Relaxed structures from a DFT study of Nb on B's site in BN (F-43m)

They can include metastable forms and reference structures, such as a clean host or a free molecule. Learned potentials proposed many of the starting structures, and made any amorphous part.

A periodic cell (B63N64Nb, charge +1, net moment 1 μB), relaxed in HSE06 with forces of up to 0.13 eV/Å left:
128
Lattice="-7.2194 0 7.2194 0 7.2194 7.2194 -7.2194 7.2194 0" pbc="T T T"
B -3.61 3.609 0
Nb -7.22 7.219 0.033
B -3.615 1.808 1.808
B -5.411 3.605 1.808
B -1.81 3.613 1.808
B -3.605 5.409 1.808
N -2.708 2.706 2.705
N -4.513 4.511 2.705
N -6.32 6.319 2.711
N -8.12 8.118 2.711
B -3.612 0 3.611
B -1.811 1.81 3.617
B -7.219 3.607 3.611
B -3.61 3.609 3.609
B -0.001 3.61 3.611
B -9.031 5.407 3.629
B -5.409 5.408 3.617
B -1.811 5.408 3.599
B -7.22 7.218 3.623
B -3.609 7.218 3.611
B -5.409 9.029 3.629
N -4.512 2.707 4.508
N -6.315 4.511 4.512
N -2.708 4.511 4.508
N -8.123 6.315 4.514
N -4.513 6.314 4.512
N -9.927 8.123 4.512
N -6.317 8.122 4.514
N -8.124 9.926 4.512
B -3.605 1.809 5.41
B -9.028 3.621 5.41
B -5.41 3.613 5.41
B -1.81 3.604 5.41
B -10.817 5.411 5.409
B -7.218 5.414 5.417
B -3.615 5.408 5.41
B -9.024 7.221 5.417
B -5.416 7.216 5.417
B -7.222 9.023 5.417
B -3.623 9.026 5.409
B -5.412 10.816 5.41
N -6.32 2.705 6.317
N -8.122 4.511 6.315
N -4.513 4.511 6.313
N -9.926 6.316 6.315
N -6.317 6.316 6.316
N -2.709 6.318 6.316
N -11.731 8.119 6.316
N -8.122 8.121 6.316
N -4.513 8.121 6.315
N -9.927 9.926 6.314
N -6.317 9.926 6.315
N -8.12 11.732 6.317
B -7.218 3.615 7.218
B -3.61 3.609 7.22
B -9.023 5.415 7.22
B -5.416 5.414 7.217
B -10.822 7.22 7.218
B -7.22 7.218 7.219
B -3.618 7.217 7.218
B -9.024 9.023 7.217
B -5.417 9.022 7.22
B -12.577 9.079 7.237
B -7.222 10.822 7.218
B -9.082 12.577 7.237
N -8.116 2.704 8.117
N -9.927 4.511 8.12
N -6.316 4.511 8.12
N -11.732 6.321 8.117
N -8.122 6.316 8.118
N -4.513 6.314 8.12
N -9.926 8.122 8.12
N -6.317 8.121 8.118
N -2.708 8.115 8.117
N -8.123 9.926 8.12
N -4.513 9.926 8.12
N -11.703 9.955 8.124
N -9.957 11.701 8.124
N -6.324 11.733 8.117
N -13.351 8.301 8.317
N -8.308 13.355 8.317
B -5.41 3.623 9.031
B -7.222 5.414 9.02
B -3.625 5.408 9.031
B -9.024 7.217 9.021
B -5.416 7.22 9.021
B -10.815 9.028 9.031
B -7.218 9.023 9.02
B -9.03 10.814 9.031
B -12.567 7.24 9.092
B -14.417 9.088 9.091
B -7.242 12.568 9.091
B -9.092 14.416 9.092
N -8.124 4.51 9.921
N -9.928 6.314 9.921
N -6.316 6.315 9.919
N -8.123 8.122 9.919
N -4.512 8.123 9.921
N -9.927 9.926 9.925
N -6.315 9.927 9.921
N -11.732 11.73 9.925
N -11.697 8.124 9.962
N -13.534 9.959 9.961
N -8.125 11.697 9.961
N -9.962 13.532 9.962
B -5.41 5.409 10.813
B -7.22 7.218 10.813
B -9.03 9.028 10.813
B -5.41 9.028 10.819
B -10.829 10.828 10.831
N -8.124 6.315 11.716
N -9.957 8.123 11.697
N -6.316 8.122 11.716
N -11.731 9.927 11.733
N -8.124 9.954 11.698
N -13.535 11.702 11.698
N -9.928 11.729 11.733
N -11.702 13.533 11.697
B -9.083 7.233 12.566
B -7.235 9.08 12.567
B -14.424 12.576 12.567
B -12.576 14.423 12.566
N -8.284 8.278 13.338
N -13.375 13.379 13.338
N -9.951 9.949 13.532
N -11.708 11.707 13.532
B -9.076 9.074 14.42
B -12.583 12.582 14.42

A periodic cell (B63N64Nb, net moment 2 μB), relaxed in HSE06 with forces of up to 0.14 eV/Å left:
128
Lattice="-7.2194 0 7.2194 0 7.2194 7.2194 -7.2194 7.2194 0" pbc="T T T"
Nb -7.217 7.229 0.014
B -1.805 3.61 1.805
B -3.609 5.413 1.805
N -2.707 2.706 2.704
N -4.513 4.512 2.705
N -6.323 6.321 2.707
N -8.117 8.116 2.707
B -1.806 1.804 3.611
B -3.61 3.608 3.61
B -9.031 5.408 3.622
B -5.415 5.413 3.612
B -1.806 5.413 3.607
B -7.22 7.219 3.612
B -3.61 7.22 3.61
B -5.408 9.03 3.624
B -7.217 10.828 3.611
N -4.514 2.706 4.511
N -6.317 4.512 4.511
N -2.708 4.511 4.51
N -8.123 6.315 4.512
N -4.514 6.315 4.512
N -9.926 8.122 4.511
N -6.316 8.122 4.513
N -8.124 9.924 4.511
B -3.609 1.804 5.414
B -9.031 3.622 5.408
B -5.415 3.61 5.414
B -1.806 3.607 5.414
B -10.817 5.408 5.408
B -7.219 5.414 5.415
B -3.612 5.413 5.414
B -9.024 7.219 5.415
B -5.416 7.217 5.415
B -7.221 9.023 5.415
B -3.623 9.03 5.408
B -5.41 10.816 5.409
N -6.323 2.708 6.32
N -8.123 4.513 6.314
N -4.514 4.512 6.314
N -9.925 6.315 6.314
N -6.318 6.316 6.316
N -2.71 6.32 6.319
N -11.73 8.116 6.32
N -8.122 8.12 6.315
N -4.515 8.121 6.314
N -9.926 9.924 6.313
N -6.317 9.923 6.314
N -8.118 11.728 6.319
B -7.219 3.611 7.219
B -9.024 5.414 7.22
B -5.416 5.414 7.219
B -10.827 7.219 7.219
B -7.22 7.219 7.219
B -3.613 7.218 7.219
B -9.024 9.023 7.218
B -5.416 9.022 7.22
B -10.829 10.828 7.221
B -7.221 10.825 7.219
B -3.611 10.828 7.217
B -12.581 9.076 7.253
B -9.076 12.582 7.251
N -8.117 2.708 8.115
N -9.926 4.512 8.121
N -6.316 4.513 8.121
N -11.73 6.321 8.115
N -8.121 6.316 8.119
N -4.515 6.315 8.121
N -9.925 8.122 8.121
N -6.318 8.12 8.12
N -2.71 8.116 8.115
N -8.123 9.923 8.121
N -4.513 9.924 8.121
N -11.696 9.962 8.124
N -9.963 11.695 8.124
N -6.322 11.727 8.115
N -13.334 8.322 8.322
N -8.32 13.336 8.315
B -5.408 3.623 9.031
B -7.221 5.414 9.024
B -3.623 5.408 9.031
B -9.024 7.218 9.023
B -5.415 7.219 9.024
B -10.815 9.03 9.031
B -7.219 9.023 9.024
B -3.612 9.023 9.025
B -9.03 10.816 9.03
B -5.415 10.826 9.024
B -12.58 7.253 9.078
B -14.403 9.077 9.079
B -7.255 12.58 9.075
B -9.076 14.402 9.074
N -8.123 4.512 9.923
N -9.926 6.315 9.923
N -6.317 6.315 9.923
N -8.124 8.122 9.922
N -4.513 8.122 9.924
N -9.927 9.927 9.925
N -6.316 9.925 9.924
N -11.731 11.73 9.926
N -11.695 8.124 9.962
N -13.534 9.963 9.962
N -8.125 11.695 9.961
N -9.963 13.533 9.96
B -5.409 5.408 10.817
B -7.22 7.218 10.826
B -9.031 9.03 10.816
B -5.415 9.023 10.827
B -10.829 10.828 10.829
B -7.222 10.828 10.829
B -10.83 14.435 10.83
N -8.119 6.32 11.726
N -9.963 8.124 11.694
N -6.322 8.116 11.726
N -11.732 9.927 11.73
N -8.126 9.96 11.695
N -13.534 11.696 11.695
N -9.928 11.73 11.729
N -11.698 13.532 11.695
B -9.076 7.253 12.582
B -7.256 9.073 12.581
B -14.405 12.582 12.583
B -12.585 14.402 12.583
N -8.319 8.314 13.337
N -13.344 13.339 13.339
N -9.962 9.961 13.532
N -11.697 11.696 13.532
B -9.078 9.074 14.4
B -12.584 12.58 14.401

A periodic cell (B63N64Nb, charge -1, net moment 3 μB), relaxed in HSE06 with forces of up to 0.13 eV/Å left:
128
Lattice="-7.2194 0 7.2194 0 7.2194 7.2194 -7.2194 7.2194 0" pbc="T T T"
N -2.707 2.706 2.708
N -4.512 4.511 2.708
N -6.321 6.32 2.716
N -8.118 8.115 2.715
B -5.416 1.802 3.616
B -3.61 3.608 3.613
B -9.028 5.409 3.619
B -5.418 5.417 3.615
B -1.804 5.416 3.617
B -7.219 7.218 3.614
B -3.616 7.224 3.607
B -9.021 9.02 3.614
B -5.412 9.027 3.618
B -7.215 10.822 3.608
N -4.513 2.705 4.515
N -6.316 4.512 4.513
N -2.707 4.512 4.515
N -8.123 6.315 4.515
N -4.512 6.316 4.513
N -9.926 8.121 4.513
N -6.316 8.121 4.515
N -8.123 9.924 4.513
B -5.418 3.61 5.417
B -7.22 5.414 5.414
B -3.61 5.417 5.417
B -9.025 7.218 5.415
B -5.414 7.218 5.415
B -10.828 9.02 5.417
B -7.219 9.023 5.415
B -3.624 9.034 5.41
B -9.021 10.826 5.417
B -5.405 10.816 5.41
N -6.326 2.712 6.32
N -8.125 4.515 6.315
N -4.513 4.513 6.316
N -9.924 6.314 6.315
N -6.318 6.317 6.318
N -2.71 6.326 6.32
N -11.727 8.112 6.32
N -8.121 8.12 6.318
N -4.516 8.122 6.315
N -9.925 9.924 6.316
N -6.315 9.922 6.315
N -8.114 11.724 6.321
B -7.224 3.612 7.224
B -9.026 5.413 7.223
B -5.414 5.414 7.222
B -10.827 7.214 7.225
B -7.22 7.218 7.222
B -3.612 7.223 7.224
B -9.025 9.023 7.223
B -5.413 9.024 7.223
B -10.83 10.827 7.226
B -7.215 10.825 7.225
B -12.594 9.064 7.261
B -9.065 12.589 7.262
N -8.122 2.719 8.118
N -9.926 4.513 8.125
N -6.317 4.515 8.123
N -11.721 6.317 8.119
N -8.122 6.317 8.122
N -4.515 6.316 8.123
N -9.924 8.121 8.123
N -6.318 8.12 8.122
N -2.717 8.12 8.118
N -8.123 9.922 8.123
N -4.513 9.924 8.124
N -11.697 9.959 8.122
N -9.962 11.696 8.122
N -6.318 11.717 8.119
N -13.349 8.313 8.305
N -8.309 13.34 8.307
B -9.022 3.613 9.024
B -10.826 5.416 9.025
B -7.221 5.413 9.027
B -9.026 7.217 9.027
B -5.414 7.22 9.027
B -10.822 9.027 9.029
B -7.218 9.024 9.027
B -3.613 9.021 9.024
B -12.63 10.835 9.029
B -9.029 10.82 9.03
B -5.417 10.824 9.024
B -10.838 12.628 9.029
B -12.606 7.246 9.052
B -14.411 9.055 9.054
B -7.246 12.601 9.054
B -9.054 14.407 9.055
N -8.124 4.514 9.928
N -9.925 6.315 9.928
N -6.317 6.316 9.925
N -8.123 8.121 9.925
N -4.515 8.121 9.928
N -9.929 9.927 9.923
N -6.316 9.922 9.928
N -11.731 11.729 9.923
N -11.703 8.121 9.955
N -13.537 9.955 9.957
N -8.122 11.7 9.957
N -9.957 13.534 9.957
B -7.22 7.218 10.835
B -9.034 9.033 10.816
B -10.83 10.828 10.83
B -7.225 10.834 10.827
B -12.626 12.624 10.817
B -10.824 14.432 10.828
N -8.117 6.322 11.736
N -9.97 8.127 11.687
N -6.323 8.115 11.735
N -11.733 9.925 11.727
N -8.128 9.969 11.686
N -13.531 11.689 11.688
N -9.927 11.73 11.727
N -11.692 13.529 11.69
B -9.083 7.268 12.583
B -7.266 9.085 12.583
B -9.035 10.841 12.629
B -14.391 12.573 12.586
B -10.817 12.622 12.63
B -12.578 14.389 12.587
N -8.353 8.361 13.318
N -13.311 13.304 13.326
N -9.971 9.969 13.536
N -11.691 11.69 13.536
Nb -7.227 7.222 14.369
B -9.068 9.07 14.415
B -10.83 10.829 14.436
B -12.595 12.591 14.417

A periodic cell (B63N64Nb, charge -2, net moment 2 μB), relaxed in HSE06 with forces of up to 0.13 eV/Å left:
128
Lattice="-7.2194 0 7.2194 0 7.2194 7.2194 -7.2194 7.2194 0" pbc="T T T"
B -1.808 3.609 1.8
B -3.62 5.415 1.8
N -2.713 2.701 2.702
N -4.523 4.509 2.702
N -6.32 6.327 2.721
N -8.118 8.12 2.717
B -3.618 3.604 3.607
B -5.423 5.416 3.615
B -1.809 5.414 3.608
B -7.224 7.219 3.616
B -3.605 7.222 3.62
B -9.024 9.017 3.613
B -7.221 10.831 3.617
N -4.522 2.701 4.509
N -6.321 4.509 4.512
N -2.716 4.505 4.507
N -8.126 6.315 4.515
N -4.517 6.313 4.512
N -9.932 8.12 4.512
N -6.317 8.123 4.516
N -8.129 9.921 4.511
B -3.62 1.799 5.413
B -5.422 3.606 5.416
B -7.224 5.411 5.412
B -3.617 5.414 5.415
B -9.03 7.217 5.412
B -5.416 7.218 5.413
B -7.223 9.023 5.412
B -9.027 10.821 5.414
N -6.324 2.712 6.323
N -8.126 4.513 6.316
N -4.517 4.51 6.313
N -9.93 6.316 6.316
N -6.32 6.315 6.316
N -2.724 6.315 6.311
N -11.741 8.114 6.322
N -8.125 8.119 6.316
N -4.518 8.121 6.312
N -9.931 9.921 6.312
N -6.318 9.921 6.31
N -8.125 11.712 6.309
B -7.227 3.607 7.225
B -9.031 5.411 7.22
B -5.413 5.411 7.221
B -10.839 7.216 7.223
B -7.223 7.216 7.219
B -3.615 7.215 7.218
B -9.03 9.024 7.22
B -5.416 9.022 7.218
B -1.832 9.027 7.194
B -10.818 10.84 7.224
B -7.225 10.821 7.216
B -9.051 12.607 7.24
B -5.411 12.582 7.185
Nb -14.257 7.317 7.269
B -12.564 9.106 7.265
N -8.121 2.716 8.122
N -9.935 4.511 8.12
N -6.317 4.512 8.123
N -11.742 6.325 8.118
N -8.126 6.314 8.118
N -4.518 6.312 8.119
N -9.929 8.121 8.121
N -6.322 8.117 8.118
N -2.728 8.113 8.112
N -8.128 9.919 8.119
N -4.517 9.92 8.118
N -11.672 9.981 8.129
N -9.953 11.705 8.118
N -6.326 11.703 8.111
N -8.3 13.357 8.255
N -13.268 8.409 8.396
B -7.225 5.409 9.024
B -9.032 7.215 9.023
B -5.416 7.214 9.023
B -10.81 9.037 9.038
B -7.225 9.022 9.023
B -3.618 9.013 9.016
B -12.623 10.844 9.039
B -9.025 10.828 9.027
B -5.427 10.818 9.016
B -10.831 12.632 9.025
B -7.251 12.618 9.012
B -9.04 14.407 9.015
B -12.581 7.257 9.1
B -14.421 9.08 9.083
N -8.129 4.512 9.922
N -9.932 6.313 9.921
N -6.32 6.311 9.919
N -8.128 8.119 9.92
N -4.518 8.117 9.922
N -9.919 9.931 9.928
N -6.322 9.92 9.924
N -11.726 11.736 9.927
N -9.949 13.536 9.949
N -11.681 8.127 9.978
N -13.537 9.975 9.979
N -8.119 11.708 9.951
B -7.23 7.21 10.827
B -12.625 9.038 10.85
B -9.029 9.028 10.825
B -5.423 9.015 10.828
B -10.826 10.831 10.834
B -7.229 10.831 10.827
B -12.63 12.624 10.821
B -9.025 12.63 10.831
B -10.823 14.428 10.823
N -8.129 6.311 11.717
N -9.958 8.12 11.697
N -6.329 8.108 11.717
N -11.728 9.928 11.735
N -8.124 9.956 11.698
N -13.538 11.693 11.688
N -9.924 11.73 11.728
N -11.694 13.529 11.691
B -9.06 7.242 12.606
B -10.833 9.028 12.631
B -7.275 9.041 12.599
B -12.63 10.822 12.626
B -9.032 10.831 12.63
B -14.421 12.585 12.592
B -10.821 12.623 12.627
B -12.612 14.379 12.578
N -8.326 8.285 13.35
N -13.356 13.298 13.312
N -9.958 9.956 13.536
N -11.696 11.695 13.534
B -10.829 10.824 14.432

A periodic cell (B63N64Nb, charge -1, net moment 1 μB), relaxed in HSE06 with forces of up to 0.10 eV/Å left:
128
Lattice="-7.2194 0 7.2194 0 7.2194 7.2194 -7.2194 7.2194 0" pbc="T T T"
B -5.418 3.623 1.803
B -7.261 5.378 1.889
N -2.709 2.711 2.703
N -4.515 4.521 2.703
N -6.331 6.321 2.725
N -8.127 8.116 2.709
B -1.807 1.807 3.609
B -3.612 3.616 3.607
B -5.421 5.423 3.615
B -7.224 7.221 3.614
B -5.415 9.019 3.606
N -4.514 2.712 4.507
N -6.32 4.513 4.512
N -2.709 4.522 4.509
N -8.13 6.315 4.514
N -4.518 6.319 4.511
N -9.928 8.126 4.509
N -6.322 8.125 4.513
N -8.127 9.931 4.511
B -3.611 1.808 5.413
B -5.421 3.614 5.416
B -1.809 3.623 5.412
B -7.224 5.413 5.413
B -3.621 5.422 5.414
B -9.028 7.221 5.412
B -5.419 7.221 5.413
B -7.223 9.028 5.413
B -3.616 9.022 5.407
N -6.321 2.722 6.313
N -8.126 4.513 6.311
N -4.519 4.513 6.313
N -9.924 6.315 6.309
N -6.322 6.318 6.315
N -2.731 6.323 6.325
N -11.727 8.118 6.31
N -8.124 8.124 6.314
N -4.521 8.124 6.315
N -9.927 9.931 6.31
N -6.321 9.931 6.314
N -8.116 11.755 6.323
B -5.409 1.834 7.243
B -7.222 3.61 7.216
B -3.627 3.597 7.223
B -12.554 5.382 7.176
B -9.027 5.413 7.216
B -5.419 5.413 7.218
B -10.826 7.223 7.215
B -7.223 7.221 7.217
B -3.618 7.222 7.22
B -9.027 9.029 7.217
B -5.418 9.028 7.219
B -7.222 10.845 7.219
Nb -7.267 14.179 7.197
B -9.117 12.588 7.268
N -8.123 2.721 8.116
N -9.926 4.514 8.117
N -6.32 4.513 8.118
N -11.713 6.322 8.107
N -8.123 6.318 8.116
N -4.521 6.315 8.123
N -9.924 8.125 8.116
N -6.321 8.125 8.117
N -2.711 8.116 8.12
N -11.713 9.943 8.116
N -8.125 9.931 8.118
N -4.517 9.931 8.12
N -9.985 11.679 8.126
N -6.328 11.754 8.111
N -13.412 8.293 8.241
N -8.386 13.297 8.387
B -7.194 1.833 9.028
B -9.023 3.613 9.018
B -5.418 3.603 9.022
B -10.825 5.424 9.019
B -7.221 5.414 9.021
B -3.634 5.401 9.034
B -12.649 7.249 9.009
B -9.027 7.221 9.021
B -5.417 7.221 9.022
B -10.834 9.019 9.026
B -7.221 9.029 9.022
B -3.611 9.026 9.021
B -9.04 10.809 9.036
B -9.09 14.408 9.093
N -8.125 4.513 9.919
N -9.927 6.319 9.92
N -6.316 6.316 9.917
N -11.715 8.116 9.943
N -8.123 8.125 9.917
N -4.516 8.126 9.921
N -13.542 9.942 9.944
N -9.934 9.916 9.925
N -6.317 9.931 9.92
N -11.739 11.72 9.921
N -8.131 11.68 9.975
N -9.979 13.529 9.971
B -7.217 3.597 10.814
B -9.025 5.423 10.82
B -5.407 5.402 10.807
B -10.835 7.226 10.824
B -7.219 7.224 10.822
B -3.614 7.216 10.828
B -9.034 9.021 10.824
B -5.417 9.027 10.827
B -10.833 10.818 10.827
B -7.229 10.819 10.838
B -9.038 12.62 10.847
N -8.112 6.323 11.708
N -9.956 8.117 11.702
N -6.316 8.119 11.724
N -11.734 9.917 11.724
N -8.126 9.947 11.7
N -13.532 11.681 11.676
N -9.93 11.721 11.73
N -11.689 13.529 11.681
B -14.387 12.594 12.547
B -9.026 7.262 12.631
B -7.25 9.07 12.616
B -12.625 10.81 12.621
B -9.03 10.827 12.63
B -10.815 12.621 12.623
B -12.569 14.41 12.572
N -13.276 13.31 13.28
N -8.267 8.323 13.386
N -9.957 9.947 13.533
N -11.685 11.681 13.528
B -9.039 9.069 14.407
B -10.822 10.819 14.43

A periodic cell (B63N64Nb, charge +2), relaxed in DD-RSH-CAM with forces of up to 0.20 eV/Å left:
128
Lattice="-7.2194 0 7.2194 0 7.2194 7.2194 -7.2194 7.2194 0" pbc="T T T"
B -1.872 1.87 0.002
B -3.61 3.609 0.005
B -5.348 5.347 0.002
Nb -7.219 7.22 0.037
B -3.621 1.812 1.814
B -5.406 3.598 1.814
B -1.814 3.619 1.814
B -3.599 5.405 1.814
N -2.709 2.708 2.706
N -4.511 4.51 2.706
N -6.319 6.318 2.706
N -8.12 8.119 2.706
B -3.612 0.004 3.611
B -5.407 1.812 3.598
B -1.815 1.813 3.619
B -7.215 3.607 3.611
B -3.61 3.609 3.61
B -0.005 3.611 3.611
B -9.028 5.41 3.628
B -5.406 5.404 3.619
B -1.814 5.405 3.598
B -7.22 7.218 3.625
B -3.608 7.214 3.611
B -5.412 9.027 3.628
N -4.511 2.708 4.507
N -6.315 4.512 4.51
N -2.71 4.509 4.507
N -8.122 6.316 4.512
N -4.514 6.313 4.51
N -9.926 8.124 4.51
N -6.318 8.121 4.512
N -8.125 9.925 4.51
B -5.351 0.005 5.346
B -7.215 1.868 5.346
B -0.006 5.35 5.346
B -1.87 7.213 5.346
B -3.599 1.813 5.405
B -9.026 3.624 5.413
B -5.406 3.619 5.405
B -1.815 3.598 5.405
B -10.815 5.412 5.413
B -7.217 5.417 5.417
B -3.621 5.404 5.405
B -9.022 7.222 5.417
B -5.418 7.215 5.417
B -7.223 9.02 5.417
B -3.625 9.024 5.413
B -5.414 10.813 5.413
N -6.316 2.711 6.314
N -8.121 4.513 6.315
N -4.514 4.512 6.311
N -9.925 6.317 6.315
N -6.318 6.316 6.315
N -2.714 6.314 6.313
N -11.726 8.123 6.313
N -8.122 8.121 6.315
N -4.515 8.12 6.315
N -9.926 9.925 6.311
N -6.318 9.924 6.315
N -8.124 11.725 6.314
B -5.342 1.876 7.215
B -7.218 3.625 7.218
B -3.61 3.609 7.214
B -1.878 5.341 7.215
B -9.021 5.417 7.222
B -5.418 5.416 7.216
B -10.813 7.22 7.218
B -7.22 7.218 7.219
B -3.627 7.216 7.218
B -9.022 9.021 7.216
B -5.418 9.02 7.222
B -7.222 10.812 7.218
N -8.121 2.71 8.119
N -9.927 4.511 8.121
N -6.317 4.513 8.119
N -11.727 6.317 8.119
N -8.122 6.316 8.119
N -4.515 6.316 8.119
N -9.925 8.121 8.119
N -6.318 8.121 8.119
N -2.712 8.12 8.119
N -8.123 9.923 8.119
N -4.513 9.925 8.121
N -11.703 9.954 8.122
N -9.956 11.702 8.122
N -6.319 11.727 8.119
N -13.364 8.291 8.279
N -8.297 13.363 8.28
B -5.411 3.627 9.027
B -7.222 5.417 9.021
B -3.629 5.41 9.028
B -9.022 7.216 9.021
B -5.418 7.221 9.021
B -10.811 9.027 9.028
B -7.217 9.02 9.021
B -9.028 10.81 9.027
B -7.219 1.878 9.095
B -12.559 7.218 9.095
B -1.88 7.218 9.095
B -7.22 12.558 9.095
N -8.125 4.511 9.923
N -9.927 6.313 9.923
N -6.318 6.316 9.921
N -8.122 8.121 9.921
N -4.513 8.123 9.923
N -9.926 9.925 9.926
N -6.315 9.925 9.923
N -11.733 11.731 9.926
N -11.703 8.123 9.953
N -13.535 9.954 9.953
N -8.124 11.703 9.953
N -9.955 13.533 9.953
B -5.413 5.412 10.814
B -7.22 7.218 10.812
B -9.026 9.025 10.814
B -10.83 10.828 10.83
N -8.125 6.313 11.72
N -9.95 8.121 11.706
N -6.315 8.123 11.72
N -11.732 9.926 11.732
N -8.122 9.949 11.706
N -13.537 11.708 11.706
N -9.927 11.73 11.732
N -11.709 13.535 11.706
N -8.266 8.262 13.376
N -13.393 13.394 13.376
N -9.949 9.948 13.534
N -11.71 11.708 13.534

A periodic cell (B63N64Nb, charge +1, net moment 1 μB), relaxed in DD-RSH-CAM with forces of up to 0.12 eV/Å left:
128
Lattice="-7.2194 0 7.2194 0 7.2194 7.2194 -7.2194 7.2194 0" pbc="T T T"
Nb -7.22 7.219 0.032
B -3.615 1.808 1.809
B -5.411 3.605 1.809
B -1.81 3.613 1.809
B -3.605 5.409 1.809
N -2.708 2.706 2.705
N -4.513 4.511 2.705
N -6.32 6.319 2.711
N -8.12 8.118 2.711
B -5.41 1.809 3.599
B -1.811 1.81 3.618
B -3.61 3.609 3.61
B 0 3.61 3.611
B -9.031 5.408 3.629
B -5.409 5.408 3.617
B -1.81 5.408 3.599
B -7.22 7.218 3.623
B -3.609 7.219 3.611
B -5.409 9.029 3.629
N -4.512 2.707 4.508
N -6.316 4.511 4.512
N -2.708 4.511 4.508
N -8.123 6.315 4.514
N -4.513 6.314 4.511
N -9.927 8.123 4.511
N -6.317 8.122 4.514
N -8.124 9.926 4.512
B -3.605 1.809 5.41
B -9.028 3.621 5.41
B -5.41 3.613 5.41
B -1.81 3.604 5.41
B -10.817 5.411 5.41
B -7.218 5.414 5.418
B -3.616 5.408 5.41
B -9.024 7.221 5.417
B -5.416 7.216 5.417
B -7.222 9.023 5.417
B -3.623 9.026 5.41
B -5.412 10.816 5.41
N -6.321 2.705 6.317
N -8.122 4.511 6.315
N -4.513 4.511 6.313
N -9.926 6.316 6.314
N -6.317 6.316 6.316
N -2.709 6.318 6.316
N -11.731 8.118 6.316
N -8.122 8.121 6.316
N -4.514 8.121 6.315
N -9.927 9.926 6.313
N -6.318 9.926 6.315
N -8.119 11.732 6.317
B -7.218 3.615 7.218
B -9.023 5.414 7.22
B -5.416 5.414 7.217
B -10.821 7.22 7.218
B -7.22 7.218 7.219
B -3.618 7.217 7.218
B -9.024 9.023 7.217
B -5.417 9.022 7.22
B -12.577 9.08 7.238
B -10.83 10.828 7.221
B -7.222 10.822 7.218
B -3.61 10.828 7.219
B -9.082 12.577 7.238
N -8.116 2.704 8.117
N -9.927 4.51 8.12
N -6.316 4.511 8.12
N -11.732 6.321 8.117
N -8.122 6.316 8.118
N -4.514 6.315 8.12
N -9.926 8.122 8.12
N -6.317 8.121 8.118
N -2.708 8.115 8.117
N -8.123 9.926 8.12
N -4.513 9.927 8.12
N -11.702 9.955 8.124
N -9.957 11.702 8.124
N -6.324 11.733 8.117
N -13.352 8.299 8.316
N -8.307 13.357 8.316
B -5.41 3.623 9.031
B -7.222 5.414 9.02
B -3.626 5.408 9.031
B -9.024 7.216 9.021
B -5.416 7.22 9.021
B -10.814 9.028 9.031
B -7.218 9.023 9.021
B -9.03 10.814 9.031
B -12.566 7.241 9.093
B -14.416 9.088 9.092
B -7.243 12.568 9.091
B -9.093 14.415 9.093
N -8.124 4.51 9.921
N -9.928 6.314 9.922
N -6.316 6.315 9.919
N -8.123 8.122 9.919
N -4.512 8.123 9.921
N -9.927 9.926 9.925
N -6.316 9.927 9.921
N -11.732 11.73 9.925
N -11.697 8.124 9.962
N -13.534 9.959 9.96
N -8.125 11.698 9.96
N -9.962 13.532 9.962
B -5.41 5.409 10.813
B -7.22 7.218 10.813
B -3.612 7.218 10.83
B -9.03 9.028 10.813
B -10.829 10.828 10.831
B -7.22 10.827 10.83
N -8.124 6.315 11.716
N -9.957 8.123 11.697
N -6.316 8.122 11.716
N -11.731 9.927 11.732
N -8.124 9.954 11.698
N -13.535 11.702 11.698
N -9.928 11.729 11.732
N -11.702 13.534 11.697
B -9.084 7.234 12.566
B -7.237 9.08 12.567
B -14.423 12.576 12.567
B -12.575 14.422 12.566
N -8.284 8.276 13.338
N -13.375 13.38 13.339
N -9.951 9.949 13.532
N -11.708 11.707 13.532
B -9.077 9.075 14.419
B -12.582 12.581 14.419
